First-principles data

Crystal  Symmetry  System  Theory  Remark  Volume [Å³ per atom]  experimental value
C14H14N4O6  P-1, No. 2  at 3 GPa  PET-OMat-S+D3(BJ) (machine-learned potential)  -  7.9  C14H14N4O6 (P-1) at ambient pressure: volume 8.87 Å³/atom (100 K, diffraction)
manganese aluminum germanide  Pmmn, No. 59  spins 90° spiral  r²SCAN  doubtful  15.3  MnAlGe (P4/nmm): volume 15.15 Å³/atom (diffraction)
TiRhPdGa  F-43m  -  LDA  -  13.9  -
post-aragonite calcium carbonate  Pmmn, No. 59  -  HSE  -  10.8  CaCO3 (R-3c): volume 12.24 Å³/atom (diffraction)
RuBi4Br2  I4/m, No. 87  -  r2SCAN+D3(BJ)  -  31.5  -
Cs3RbSe2  Fmmm, No. 69  -  HSE  -  48.8  -
NaHg  Pmma, No. 51  at 4 GPa, started as Cmcm  LDA  -  20.0  NaHg (Cmcm) at ambient pressure: volume 25.26 Å³/atom (diffraction)
La3BiSe2  P-3m1, No. 164  -  vdW-DF2  -  33.9  -
ZrVSnS6  P3m1, No. 156  -  rev-vdW-DF2  -  20.9  -
oxammite (C2H10N2O5)  -  -  PET-MAD-S 1.6+D3(BJ) (machine-learned potential)  -  7.8  volume 8.30 Å³/atom (diffraction)
IrBiS  P213, No. 198  -2.4% uniaxial strain along [001]  GGA-PBEsol  -  19.0  -
CuZr  Cm  -  GGA-PBEsol  -  16.9  -
C30H12O4  P-1  at 6 GPa  r2SCAN+D3(BJ)  doubtful: the cell isn't fully relaxed  7.8  C30H12O4 (P-1) at ambient pressure: volume 9.64 Å³/atom (100 K, diffraction)
C10H7F2N3O  P-1, No. 2  -  r2SCAN+rVV10  -  9.7  volume 10.66 Å³/atom (294 K, diffraction)
Sr6FeCoC8  P-1, No. 2  -  HSE  doubtful  18.5  -
CoSi4O10  P4/ncc  -  r2SCAN+D3(BJ)  -  12.9  -